First-principles data

We ran r2SCAN on ordered KSn$_{0.5}$Ge$_{0.5}$Cl$_{3}$ (Pm) and found that its volume per atom is 30.1 A^3/atom.
When Ga$_{2}$AsCl (Pmn2$_{1}$) (+2.25% shear strain between [001] and [010]) is calculated with LDA, the density of states within about 0.2 eV of the Fermi energy is 0.059 states/eV per atom, the E$_{strained}$ − E$_{unstrained}$ is 1.496 meV per atom and the σ$_{shear}$ is 0.706 GPa.
When ordered ZnGe$_{0.5}$Si$_{0.5}$N$_{2}$ (P2$_{1}$) is calculated with HSE06@PBE, the calculated band-gap energy is 3.94 eV.
We ran PBE+D3(BJ) on ordered In$_{0.25}$Ga$_{0.75}$Te (P3m1) and found that its cell parameter a is 4.133 Å, its cell parameter along the c axis is 33.51 Å, its density ρ is 5.589 g/cc, its mean distance to the closest neighbouring atom is 2.627 Å, its shortest In–X distance (X in the first shell) is 2.608 Å and its maximum distance from In to its first-shell neighbors is 2.815 Å.
We ran r2SCAN on RuCo$_{2}$NiSi$_{8}$ (Pmmm) (-0.75% biaxial strain in the (001) plane) and found that its cell parameter a is 3.725 Å, its unit cell dimension b is 5.523 Å, its cell parameter along the c axis is 7.625 Å, its density ρ is 5.318 g/cc, its mean distance to the closest neighbouring atom is 2.310 Å and its shortest Ru–X distance (X in the first shell) is 2.412 Å.
When unstrained ZnS (sphalerite, F-43m) is measured, the band gap is 3.6 eV (at Γ). We ran GW (G0W0@PBE) on zinc-blende ZnS (F-43m) (+1.5% uniaxial strain along [111], other dimensions held) and found that its calculated direct band gap is 3.229 eV.
In experiments on unstrained SrTiO3 (Pm-3m), the volume is 11.85 Å³/atom (diffraction). When cubic SrTiO3 (Pm-3m) (+2.4% biaxial strain in the (110) plane) is calculated with MS2, the volume per atom is 12.4 A^3/atom.
When Y4Co7Ge6 (Im-3m) is calculated with PBE, the cell parameter a is 8.127 Å.
In the lab, SiZrO4 (zircon, tetragonal, I41/amd) shows a highest zone-centre phonon of 1008 cm⁻¹ (Raman spectroscopy). When SiZrO$_{4}$ (I$\bar{4}$m2) is calculated with rigid-ion Morse (force field) (remark: doubtful: it relaxed to a cell whose proportions differ from the given one's by over 8%; without LO-TO splitting), the highest-frequency Γ mode without LO–TO splitting is 995 1/cm.
When ordered MgS$_{0.25}$Se$_{0.5}$Te$_{0.25}$ (P3m1) is calculated with PBEsol, the calculated direct band gap is 1.542 eV.
When MnFeGe (P63/mmc) (+1% biaxial strain in the (0001) plane, other dimensions held) is calculated with PBEsol, the density of states within about 0.2 eV of the Fermi energy is 0.828 states/eV per atom, the spin polarization P close to the Fermi level is 0.20 %, the largest on-site spin moment is 2.273 μ_B, the E$_{strained}$ − E$_{unstrained}$ is 3.983 meV per atom and the mean in-plane normal stress in the tension-positive convention is 5.247 GPa.
We ran PBE on ScFe$_{6}$Sn$_{6}$ (P6/mmm) and found that its density ρ is 8.159 g/cc, its mean distance to the closest neighbouring atom is 2.730 Å, its cell parameter a is 5.371 Å, its cell parameter along the c axis is 8.898 Å and its average distance from the Fe site to its 10 nearest neighbors is 2.717 Å.
When TiWNi$_{3}$Al$_{3}$ (R3m) (+1.2% shear strain between [11-20] and [0001]) is calculated with PBEsol, the density of states within about 0.2 eV of the Fermi energy is 0.469 states/eV per atom, the E$_{strained}$ − E$_{unstrained}$ is 0.294 meV per atom and the σ$_{shear}$ is 0.601 GPa.
When ordered PdNiGe$_{0.5}$Si$_{1.5}$ (Pm) is calculated with SCAN (remark: doubtful: it includes the strain energy of another functional's geometry), the ΔE$_{f}$ is -0.50 eV atom⁻¹.
When W$_{2}$CrMoO$_{12}$ (Imm2) is calculated with PET-MAD-S 1.6 (machine-learned potential), the volume per atom is 14.0 A^3/atom.
When RuCoNiSi$_{6}$ (Imm2) is calculated with PET-OMat-S (machine-learned potential), the volume per atom is 13.8 A^3/atom.